Simulation summary

monoclinic chromium hafnium tantalum carbide Cr3Hf2Ta3C8 (space group P2/m), +3% uniaxial deformation along [001] by PET-OMat-S (machine-learned potential) → volume 10.8 Å³ per atom
cubic bismuth telluride BiTe (space group Fm-3m), (001) in-plane biaxial strain of -1.5% by PBEsol → volume 31.7 Å³ per atom [experimental value: unstrained BiTe (Fm-3m): volume = 33.85 Å³/atom (diffraction)]
monoclinic C5H5FBrN (space group P2_1/m) by HSE06+D3 → volume 12.5 Å³ per atom
monoclinic AlInB8P6Sb4 (space group Pm) by r²SCAN → volume 16.4 Å³ per atom
rhombohedral strontium chromium oxide Sr3Cr2O8 (space group R-3m), -0.75% uniaxial deformation along [0001] by MACE-MPA-0 (machine-learned potential) → volume 14.5 Å³ per atom [experimental value: unstrained Sr3Cr2O8 (R-3m): volume = 13.89 Å³/atom (diffraction)]
η-AuSn4 (space group Ccce), starting from the Ccca structure by PBEsol → volume 24.9 Å³ per atom [experimental value: AuSn4 (Aea2): volume = 24.84 Å³/atom (diffraction)]
In3P2As (space group P-4m2), P-4m2 order with 22% unlike pairs by r²SCAN → volume 26.6 Å³ per atom
orthorhombic vanadium iridium niobium oxide VIr2NbO8 (space group Cmm2) by r²SCAN → volume 10.8 Å³ per atom
monoclinic cesium indium antimonide Cs2InSb (space group P2_1/m), +0.5% uniaxial deformation along [010] by AM05 → volume 48.4 Å³ per atom
tetragonal AgSbH6 (space group I4/mmm) by PBEsol → volume 12.8 Å³ per atom
TlCaF3 (space group Pm-3m) by r²SCAN (remark: doubtful: two programs disagree under PBEsol) → volume 17.6 Å³ per atom
rhombohedral tantalum vanadium oxide TaV3O8 (space group R-3) by r²SCAN → volume 9.5 Å³ per atom